Computed values

Ni4SnSiO8 [F-43m] was studied in AM05, where its largest single-site spin moment (m_max) equals 1.537 Bohr magnetons.
Within PBEsol, hexagonal HfTiB4 [P6/mmm, No. 191] is found to have an average volume per atom of 9.1 Å3/atom.
Within MACE-MPA-0 (machine-learned potential), A15 Nb3Sn [Pm-3n, No. 223] (+2% uniaxial strain along [111], other dimensions held) is found to have a strain energy of 5.267 meV atom⁻¹ and a longitudinal stress in uniaxial tension (+) or compression (−) of 4.416 GPa.
When AgAlS2 (I-42d) is measured, the band gap is 3.19 eV (single crystal, 300 K, thermoreflectance). Within PBEsol, tetragonal AgAlS2 [P-4m2, No. 115] is found to have a calculated minimum direct energy gap of 1.422 eV.
Within MS2, trigonal ZrPtS2Se2 [P3m1, No. 156] is found to have a calculated minimum direct energy gap of 1.118 eV.
hexagonal TiRhSi [P63/mmc, No. 194] was studied in PBEsol, where its electronic DOS in a window of about ±0.2 eV centered on the Fermi energy equals 0.658 states/eV per atom, its polycrystalline shear modulus in the Voigt-Reuss-Hill approximation equals 64.58 GPa, its aggregate Young's modulus Y (VRH) equals 175.3 GPa, its elastic modulus C11 equals 357.2 GPa, its elastic modulus C12 equals 187.6 GPa and its elastic modulus C13 equals 130.0 GPa.
Within r2SCAN+D3(BJ), monoclinic Fr4K2I5Br [C2/m, No. 12] is found to have a calculated electronic band gap of 4.14 eV.
monoclinic LaLu3N2Se2F2 [Cm, No. 8] (-1% biaxial strain in the (010) plane) was studied in r²SCAN (remark: without LO-TO splitting), where its highest-frequency Γ mode without LO–TO splitting equals 599 1/cm.
Within rVV10, FeV2S6 [C2/m] (remark: without LO-TO splitting) is found to have a highest-frequency Γ mode without LO–TO splitting of 450 1/cm.
Within optPBE-vdW, trigonal Sn2SiGe3 [P3m1, No. 156] is found to have an electronic DOS in a window of about ±0.2 eV centered on the Fermi energy of 0.071 states/eV per atom.
Within PET-OMAD-S (machine-learned potential), HgBe4Se4Te [Imm2] is found to have a K_0 of 67 GPa.
In experiments on CsCl (Pm-3m), the volume is 35.04 Å³/atom (diffraction). Within r2SCAN+D4, hexagonal CsCl [P63/mmc, No. 194] is found to have an average volume per atom of 42.3 Å3/atom.
orthorhombic BaO3 [Aea2, No. 41] (at 10 GPa) was studied in optB88-vdW, where its lowest optical phonon frequency at Γ (imaginary shown as negative) equals -67.82 1/cm.
Within PBEsol, rhombohedral Na3Ag3Sb2 [R-3m, No. 166] (+1% uniaxial strain along [0001]) is found to have an average volume per atom of 25.1 Å3/atom.
orthorhombic SnGe3 [Cmcm, No. 63] was studied in PBEsol, where its electronic DOS in a window of about ±0.2 eV centered on the Fermi energy equals 0.041 states/eV per atom.
Within PET-OMat-S (machine-learned potential), CdAlInGeSbAs3 [P1] is found to have an average volume per atom of 27.9 Å3/atom.
Within HSE06, tetragonal Ta4RuCo [I422, No. 97] is found to have an average volume per atom of 16.1 Å3/atom.
orthorhombic Ta2Se5 [Cmmm, No. 65] was studied in SCAN+rVV10, where its electronic DOS in a window of about ±0.2 eV centered on the Fermi energy equals 0.556 states/eV per atom.
Within r²SCAN, rhombohedral Mg2InGa3O8 [R-3m, No. 166] is found to have a formation energy of -2.29 eV per atom.
rhombohedral Hf2In2N [R-3m, No. 166] (at 4 GPa) was studied in r²SCAN (remark: without LO-TO splitting), where its highest-frequency Γ mode without LO–TO splitting equals 544 1/cm.
rhombohedral CsErTe2 [R-3m, No. 166] was studied in PBEsol (remark: not the ground state), where its net magnetic moment μ equals 0.70 μB/atom.
MoOBr2I2 [C2/m] (+0.75% biaxial strain in the (001) plane) was studied in rVV10, where its average volume per atom equals 28.5 Å3/atom.
tetragonal Pd2AuAl [P4/mmm, No. 123] was studied in PET-OMat-S (machine-learned potential), where its formation energy equals -0.63 eV per atom.
triclinic SnHfSiGeO7 [P1, No. 1] (-3.6% uniaxial strain along [001], other dimensions held) was studied in PET-OMAD-S (machine-learned potential), where its strain energy equals 7.695 meV atom⁻¹ and its longitudinal stress in uniaxial tension (+) or compression (−) equals -5.246 GPa.
Within HSE06, cubic NbWV4 [F-43m, No. 216] (on the lattice of MnWV4) (remark: without LO-TO splitting) is found to have a highest-frequency Γ mode without LO–TO splitting of 434 1/cm.
BaSrAg2Ga6 [Amm2] was studied in HSE06, where its calculated electronic band gap equals 0.00 eV.
Within MS0, cubic Mg6Al2N [Fm-3m, No. 225] is found to have an average volume per atom of 18.1 Å3/atom.
Within PBEsol+DMFT, Cu2NiSiO4 [P2/m] (+0.8% uniaxial strain along [001]) is found to have a max. long-lived d moment (PM state) of 1.868 Bohr magnetons and a maximum instantaneous local moment of a d shell of 1.905 Bohr magnetons.
Sr2HfTe4 [Pbam] was studied in DD-RSH-CAM, where its calculated electronic band gap equals 1.20 eV.
orthorhombic La2Sc3P4As [Imm2, No. 44] (+2.4% biaxial strain in the (010) plane) was studied in SCAN, where its electronic DOS in a window of about ±0.2 eV centered on the Fermi energy equals 0.073 states/eV per atom.
rhombohedral BaSr2H3O3Br3 [R3, No. 146] was studied in LDA, where its average electron effective mass equals 0.32 m_0.
As measured, unstrained Nb3Ir (Pm-3n) has a volume of 16.92 Å³/atom (diffraction). cubic Nb3Ir [Pm-3n, No. 223] (+1% biaxial strain in the (001) plane) was studied in AM05, where its average volume per atom equals 17.1 Å3/atom.